DFT results

tin germanide SnGe$_3$ (P3m1, No. 156), (11$\bar{2}$0) face, 4.2 Å film, hydrogen-capped by GGA-PBEsol → electron affinity 2.9 eV
PtPBr (P3m1, No. 156), freestanding sheet, 2 layers by DFT-LDA (remark: doubtful) → electron affinity 4.7 eV
Mg$_2$PtAg intermetallic (P4/mmm, No. 123), (110) face, 4.4 Å film by GGA-PBE → work function 3.7 eV
tantalum niobium oxide TaNbO$_5$ (Pmm2, No. 25) by HSE06@PBE → calculated widest gap near the Fermi level 3.954 eV, calculated gap between filled and empty levels 3.954 eV
3R-MoSe$_2$ by DFT-LDA → calculated smallest direct gap 1.590 eV [experimental value: MoSe2 (P63/mmc): smallest direct gap = 1.42 eV (bulk)]
lithium fluoride LiF, neutral V$_\text{F}$, 54-atom cell by GGA-PBE → net spin moment of the cell 1 μB, largest spin moment on one atom 0.017 μB
scandium indium gallium nitride Sc$_3$InGa$_2$N$_6$ (Cm, No. 8) by r²SCAN → volume 11 Å³ per atom
TaW intermetallic (C2/m, No. 12), (100) face, 16.0 Å film by GGA-PBEsol → surface energy 3.7 J/m²
gallium aluminum arsenide GaAl$_2$As$_3$ (Imm2, No. 44) by SCAN → calculated widest gap near the Fermi level 1.732 eV, calculated gap between filled and empty levels 1.732 eV
AlN (F-43m), (110) surface, 9.3 Å film by GGA-PBEsol → ionization potential 5.7 eV [experimental value: AlN (P63mc): ionisation energy = 9.5 eV (air-exposed epitaxial film, unchanged after sputter and anneal, synchrotron ARUPS)]
sodium lithium selenide NaLiSe (F$\bar{4}$3m, No. 216) by GW (G₀W₀@PBE) → calculated band gap 4.0 eV
FeCo2Ni3 (C2/m) by PET-OMat-S (machine-learned potential) → formation energy 0.0 eV per atom
magnesium zinc oxide Mg$_5$Zn$_3$O$_8$ (P$\bar{1}$, No. 2), Ga$_\text{Zn}$ (site 2 of 2), 1 in 6 by GGA-PBE → lattice constant a 3.046 Å, lattice constant b 6.800 Å, lattice constant c 8.061 Å, mean distance from the doped site to its 6 nearest neighbours 2.097 Å, change in volume per atom 1.617 %
α-quartz GeO2 (P3221), (0001) surface, 9.6 Å film by r2SCAN+rVV10 → electron affinity 4.9 eV
tetragonal CaC$_2$, (110) face, 16.2 Å film by GGA-PBEsol → ionization potential 4.9 eV
PdAu4 (C2/m) by PET-OMat-S (machine-learned potential) → formation energy -0.1 eV per atom
aluminum indium nitride Al$_3$InN$_4$ (Pm$\bar{3}$m, No. 221), neutral V$_\text{N}$ (next to 6 Al), 32-atom cell by GGA-PBE (remark: doubtful: the moment doesn't fit the electron count, so bands are partly filled on this k-mesh) → net spin moment of the cell 0.750 μB, largest spin moment on one atom 0.020 μB
palladium indium phosphide Pd$_5$InP (P4/mmm, No. 123), As$_\text{P}$, 1 in 4 by r²SCAN → density of states within about 0.4 eV of the Fermi level 0.207 states/eV per atom
HfZrSiGeO$_8$ (I$\bar{4}$, No. 82) by GGA-PBEsol (remark: doubtful: it includes the strain energy of another functional's geometry) → formation energy -3.0 eV per atom
PdNi3 (Pmmm), (110) surface, 6.2 Å film by GGA-PBEsol → net magnetic moment 0.6 μB per atom
rhombohedral Sb (R$\bar{3}$m, No. 166) by GGA-PBEsol → lattice constant a 4.319 Å, lattice constant c 11.13 Å [experimental value: a = 4.308, c = 11.274 Å]
hcp Sr (P63/mmc), (10-10) surface, 3.6 Å film by r²SCAN → work function 2.6 eV [experimental value: Sr (fcc, Fm-3m): work function = 2.59 eV]
WMoSi4 (C2/m) by PET-OMAD-S (machine-learned potential) → formation energy -0.5 eV per atom
Ga2AsSb (P3m1) by optB86b-vdW → calculated band gap 0.0 eV [experimental value: GaAs0.5Sb0.5 (alloy, F-43m): band gap = 0.81 eV]
tin platinum selenide SnPtSe$_4$ (C2/m, No. 12), freestanding sheet, 1 layer by DFT-LDA → electron affinity 4.9 eV
perovskite CdSnO$_3$, (001) face, 11.1 Å film by GGA-PBE → surface energy 1.0 J/m²
GeSi$_3$O$_8$ (Immm, No. 71), Bi$_\text{Ge}$, 1 in 4 by optB86b-vdW (remark: doubtful) → net spin moment of the cell 0.926 μB
CrTaO4 (Cmmm) by PET-OMat-S (machine-learned potential) → shear modulus (Hill average) 94.48 GPa, Young's modulus (Hill average) 245.7 GPa, Poisson's ratio (Hill average) 0.300, longitudinal speed of sound in a polycrystal 6.739 km/s, transverse speed of sound in a polycrystal 3.602 km/s, elastic Debye temperature 534.0 K [experimental value: CrTaO4 (alloy, P42/mnm): shear modulus = 107 GPa, Young's modulus = 268 GPa]
titanium tin selenide TiSnSe$_4$ (P2$_1$/m, No. 11), freestanding sheet, 1 layer by PBE+D3(BJ) → formation energy -0.6 eV per atom
NbSiAs (P4/nmm, No. 129), (100) face, 10.5 Å film by GGA-PBE → surface energy 1.8 J/m²
KTl2Bi (Fm-3m), (110) surface, 11.5 Å film by revPBE (remark: doubtful: it includes the strain energy of another functional's geometry) → surface energy 0.1 J/m²
lanthanum yttrium aluminum oxide La$_3$YAl$_4$O$_{12}$ (Im$\bar{3}$m, No. 229) by SevenNet-0 (machine-learned potential) → volume 11 Å³ per atom